First-principles data

orthorhombic calcium chloride(001) surface [Pnnm, #58], 10.3 Å film
functional: HSE06
ionization potential: 7.7 eV

Li2ZrN2 [P-3m1], (10-11) surface, 5.0 Å film
functional: PBEsol
ionization potential: 2.8 eV

Sn2S3Se [Cm], sheet, 2 layers
functional: rev-vdW-DF2
remark: doubtful
ionization potential: 6.6 eV

hafnium oxide (HfO2) [P4_2/nmc, #137], (101) face, 11.9 Å film
functional: HSE06
ionization potential: 7.9 eV

ordered GeS0.2Te0.8(010) surface [Cm, #8], 8.2 Å film
functional: HSE06@PBE
ionization potential: 4.8 eV

aluminum phosphate (AlPO4) [P2_1, #4], (001) face, 9.0 Å film
functional: HSE06
ionization potential: 9.1 eV

ZnSiN2 [R3m], (11-20) surface, 9.1 Å film
functional: HSE06@PBE
ionization potential: 6.3 eV

Sn2GeSe6, two-dimensional crystal
functional: PBEsol
ionization potential: 5.8 eV

ordered GaAs0.4Sb0.6, (100)-oriented film, about 8 Å thick ({110} on the underlying cubic axes), with P for the outermost As
functional: HSE06
ionization potential: 5.2 eV

scotlandite (lead sulfite), (010) face, 8.0 Å film
functional: HSE06@PBE
ionization potential: 6.8 eV

θ-alumina(110) surface [C2/m, #12], 8.6 Å film
functional: PBE
ionization potential: 6.4 eV

InAlSb2 [P3m1], (11-20) surface, 8.9 Å film
functional: PBEsol
ionization potential: 4.9 eV

wurtzite magnesium telluride(10-10) surface, 7.9 Å film
functional: PBE
ionization potential: 5.8 eV

Si3N4, (0001) film, about 7 Å thick
functional: r²SCAN
ionization potential: 6.0 eV

brookite titanium dioxide(010) surface [Pbca, #61], 4.6 Å film
functional: HSE06
ionization potential: 9.2 eV
expt.: TiO2 (anatase, I41/amd): ionisation energy 7.3 eV (valence band maximum relative to vacuum)

cobalt diphosphide (CoP2) [P2_1/c, #14], (010) face, 11.1 Å film
functional: PBEsol
ionization potential: 5.0 eV

ordered AlSe0.5S0.5, bismuth-on-sulfur substitution in a sheet, 1 in 8
functional: HSE06@PBE
remark: doubtful
ionization potential: 5.8 eV

antifluorite potassium oxide(110) surface, 9.0 Å film
functional: PBEsol
ionization potential: 2.5 eV

carbon (C), oxygen on a lattice site in a sheet, 1 in 32
functional: r²SCAN
ionization potential: 4.0 eV

ordered Cd0.25Zn0.75S, (11-20)-oriented film, about 8 Å thick (on the ordered crystal's own axes), with O for the outermost S
functional: PBE+D3
ionization potential: 6.0 eV

ordered Ga0.5Al0.5P(11-20) surface [R3m, #160], 11.6 Å film
functional: HSEsol
ionization potential: 6.0 eV

rhombohedral tungsten disulfide, two-dimensional crystal, 5 layers
functional: PBE+D3(BJ)
remark: doubtful
ionization potential: 5.1 eV
expt.: WS2 (R3m): ionisation energy 5.74 eV (film, 1 layer)

Ga5InAs6(010) surface [Cm, #8], 18.6 Å film
functional: PBE
ionization potential: 4.9 eV

beta-AlGaO3(100) surface, 5.9 Å film
functional: PBE
ionization potential: 6.8 eV